Simulation summary

K2NiBr6 (space group Fm-3m) by r2SCAN+U+rVV10 → magnetisation 0.002 T, spin polarisation at Fermi level 57 %
CdIn4As4S (space group R3m) by r2SCAN+rVV10 → bulk over shear modulus 2.30, longitudinal sound speed 4.17 km/s, transverse sound speed 2.19 km/s, mean sound speed 2.45 km/s, Debye temperature 241 K, minimum lattice thermal conductivity 0.52 W/(m K)
Eu₆ReO₁₂ (space group R-3, no. 148) by DFT-r2SCAN → nearest neighbours (Re–O) 1.89 Å, nearest neighbours (Eu–O) 2.23 Å
Sn2GeS4 (space group P21/m) by DFT-r2SCAN → r2SCAN gap without the coupling 1.31 eV
C13H20BrNO2 (space group P-1) by r2SCAN+rVV10 → formation energy -0.21 eV/atom
Ca(NH₂SO₃)₂·4H₂O (space group C2/c, no. 15) by r2SCAN+rVV10 → elastic constant (C46) -0.9 GPa
SrAgSn₄ (space group P2₁/m, no. 11) by DFT-r2SCAN → volume 27.4 Å³/atom
TaNbS₄ (space group Pm, no. 6) by r2SCAN+rVV10 → quadrupole coupling size (Nb) 57.7 MHz, highest NQR line (Nb) 9.59 MHz
LiCoF₄ (space group P2₁/c, no. 14) by r2SCAN+U → Neel temperature 119 K, mean field temperature 221 K, Curie Weiss temperature -222 K, magnon bandwidth 29 meV, fastest magnon speed 12 km/s, slowest magnon speed 2.5 km/s [experiment: Néel temperature 150 K (by neutron diffraction, on a powder)]
Pd12Te (space group P-1) by DFT-r2SCAN → formation energy -0.08 eV/atom
C4H6O6 (space group P-1) by r2SCAN + spin-orbit coupling → valence spin splitting 0.00 meV, valence spin splitting coefficient α 0.00 eV Å, conduction spin splitting 0.00 meV, conduction spin splitting coefficient α 0.00 eV Å
TlYSiS₄ (space group P2₁2₁2₁, no. 19) by r2SCAN+rVV10 → nearest neighbours (Si–S) 2.10 Å, nearest neighbours (Y–S) 2.77 Å, nearest neighbours (Tl–S) 3.16 Å
Na2Ba3PaS6 (space group C2/m) by r2SCAN+rVV10 → magnetisation 0.035 T
stannite copper magnesium tin sulfide by DFT-r2SCAN → formation energy -0.73 eV/atom
Sr₃Pt₂Sb₄ (space group C2/m, no. 12) by r2SCAN+rVV10 → states at the Fermi level per eV per atom of its element (Sr 4d) 0.24, states at the Fermi level per eV per atom of its element (Pt 5d) 0.28, states at the Fermi level per eV per atom of its element (Sb 5s) 0.025, states at the Fermi level per eV per atom of its element (Sb 5p) 0.40
ZnMnGa₄Se₈ (space group C2, no. 5) by r2SCAN+rVV10 → largest spin moment within a sphere 4.25 μB